Formula  Symmetry  Case  Method  Volume per atom [Å³ per atom]  experiment
ordered Mg0.4Cd0.2Hg0.4Te  No. 20  -  r2SCAN+rVV10  34  -
Li2BaSiSe4  I-42m  -  PBEsol+D3  24  -
Nb2CS2  R-3m  -0.8% uniaxial strain along [11-20]  r2SCAN+D3(BJ)  16  unstrained Nb2CS2 (R-3m): volume 15.76 Å³/atom (diffraction)
LiTiRhSn  F-43m  -  r2SCAN  15  -